Computed values

Within HSE06, on the structure from r2SCAN+rVV10, of the electrons alone, at long wavelengths, 2H-MoTe2 (P63/mmc) is found to have a birefringence in HSE06 of 1.382 and a refractive index in HSE06 of 3.855. Experimentally, MoTe2 (P63/mmc) has a size of the birefringence of 1.54 (roughly, negative, for light of 1,550 nm, by spectroscopic ellipsometry, on exfoliated multilayer flakes) and a refractive index of 3.3 (2H, at 1550 nm, along c, spectroscopic ellipsometry).